Al$_{3}$As$_{2}$P (space group P3m1), (11$\bar{2}$0) slab, 6.0 Å thin film / DFT (r2SCAN) / theoretical smallest direct gap: 0.766 eV
wurtzite CdS (space group P6$_{3}$mc), (10$\bar{1}$0) slab, 3.6 Å thin film / revPBE+D3(BJ) / theoretical smallest direct gap: 2.203 eV [expt.: bulk CdS (P63mc): band gap = 2.5 eV (298 K)]
diamond-cubic Ge (space group Fd$\bar{3}$m), (111) slab, hydrogen-terminated film, 16.6 Å thick / HSEsol / theoretical smallest direct gap: 0.769 eV
InSbSeTe$_{2}$ (space group R3m), freestanding sheet, 2-layer-thick film / DFT-PBE (remark: doubtful: the gap is so narrow that the bands may be crossed or inverted) / theoretical smallest direct gap: 0.287 eV
GePtS$_{2}$Se$_{2}$ (space group P2/m) / rVV10 / theoretical smallest direct gap: 0.256 eV
monoclinic HNaO (space group P2$_{1}$/m) / HSE06@PBE / theoretical smallest direct gap: 4.796 eV
Al$_{2}$B$_{3}$P$_{5}$ (space group Cm), (010) slab, 5.1 Å thin film / HSE06@PBE / theoretical smallest direct gap: 0.850 eV
ordered In$_{0.8}$Ga$_{0.2}$P (space group Imm2), (100) slab, 6.1 Å thin film / HSE06@PBE / theoretical smallest direct gap: 1.336 eV [expt.: bulk In0.8Ga0.2P (alloy, F-43m): band gap = 1.54 eV (single crystal, 300 K, direct, absorption)]
O$_{3}$Pb$_{2}$Sn (space group P2$_{1}$/m), freestanding sheet, 1L / rev-vdW-DF2 / theoretical smallest direct gap: 2.230 eV
cubic BN, (110) slab, 5.1 Å thin film / HSE06@PBE / theoretical smallest direct gap: 4.936 eV [expt.: BN (hexagonal (h-BN), P63/mmc): smallest direct gap = 6.45 eV (film, doped, 300 K, photocurrent excitation spectroscopy)]
GaInO$_{3}$ (space group R$\bar{3}$), (0001) slab, 18.8 Å thin film / HSE06@PBE / theoretical smallest direct gap: 3.266 eV [expt.: bulk GaInO3 (β-Ga2O3 type, C2/m): band gap = 3.3 eV (approximate)]
Hg$_{2}$Te$_{3}$Zn (space group Imm2), (010) slab, 6.7 Å thin film / hybrid DFT (HSE06) / theoretical smallest direct gap: 1.740 eV
N$_{2}$ScY (space group C2/m), (010) slab, 6.6 Å thin film / HSEsol / theoretical smallest direct gap: 1.898 eV
anatase-type O$_{2}$Zr, (110) slab, 5.6 Å thin film / HSE06@PBE / theoretical smallest direct gap: 5.855 eV [expt.: bulk O2Zr (monoclinic, P21/c): smallest direct gap = 5.3 eV (electron energy loss spectroscopy)]
wurtzite AlN, (10$\bar{1}$0) slab, 8.1 Å thin film / PBE+D3(BJ) / theoretical smallest direct gap: 2.638 eV [expt.: bulk AlN (wurtzite, P63mc): band gap = 6.1 eV (0 K)]
zinc-blende GaP, (110) slab, 15.4 Å thin film / hybrid DFT (HSE06) / theoretical smallest direct gap: 2.408 eV [expt.: bulk GaP (F-43m): smallest direct gap = 2.78 eV (298 K, at zone centre)]